Computed values

Sc5AlN6 (Cmmm), neutral Li interstitial, 24-atom cell, from the pure elements by PBEsol → formation enthalpy 2.55 eV
Se1 Ti2(100) surface (No. 12), 6.9 Å thick by HSE06 (remark: doubtful: it includes the strain energy of another functional's geometry) → specific surface energy 1.06 J m-2
La1 Pd7 (No. 225), Ce at the La position (CeLa), sublattice concentration 1/4 by PBEsol → DOS near E_F (about ±0.4 eV) 1.059 states/eV per atom
O6 Ru2 Sr1(101̄1) surface (No. 162), 6.8 Å thick by HSEsol → calculated band gap 0.59 eV [observed: bulk O6 Ru2 Sr1 (P-31m): band gap = 0.4 eV (single crystal, 10 K, Ru L3 RIXS)]
Ag1 Al1 S2(100) surface (No. 33), 6.6 Å thick by optB88-vdW (remark: doubtful: it includes the strain energy of another functional's geometry) → specific surface energy 0.46 J m-2
Cr7Fe (R-3m) by PBEsol → DOS near E_F (about ±0.4 eV) 0.993 states/eV per atom, spin polarisation near the Fermi level 12.39 %, largest on-site spin moment 1.392 Bohr magnetons
Au1 Cu2(001) surface (No. 141), 5.7 Å thick by MACE-MPA-0 (machine-learned potential) → specific surface energy 0.87 J m-2
Cu1 Ga3 Pd4 Y2 (No. 115) by rev-vdW-DF2 → DOS near E_F (about ±0.4 eV) 0.542 states/eV per atom
ordered MoS₀.₅Se₁.₅, As at the Se position (AsSe) (site 2 of 3) in a sheet, sublattice concentration 1/18 by r2SCAN+D3(BJ) (remark: doubtful) → work function Φ 5.89 eV
Ge1 Ti2 (No. 139), Pb at the Ge position (PbGe), sublattice concentration 1/10 by OFR2 (remark: doubtful: it includes the strain energy of another functional's geometry) → substitutional energy 1.83 eV
Ag1 Au1 Ca4 N2(010) surface (No. 38), 7.0 Å thick by HISS → electron affinity χ 2.97 eV
In2Al3PAs4 (Cm), (010) surface, 6.1 Å film by r2SCAN+SOC (remark: doubtful: it includes the strain energy of another functional's geometry) → specific surface energy 0.80 J m-2
CrAu8 (I4/mmm), (100) surface, 8.6 Å film by HSE06 → DOS near E_F (about ±0.2 eV) 0.282 states/eV per atom, spin polarisation near the Fermi level 10.45 %, largest on-site spin moment 4.085 Bohr magnetons
Ti3AgS6 (R-3), (11-20) surface, 11.7 Å film by HSE06 (remark: doubtful: it includes the strain energy of another functional's geometry) → specific surface energy 0.43 J m-2
Sn3Te2S2 (P-1), Se substituting for Te, 1 in 10 by rev-vdW-DF2 → DOS near E_F (about ±0.4 eV) 0.374 states/eV per atom
Co2 Si2 Zr1 (No. 139), Cd at the Zr position (CdZr), sublattice concentration 1/5 by LDA → DOS near E_F (about ±0.4 eV) 0.578 states/eV per atom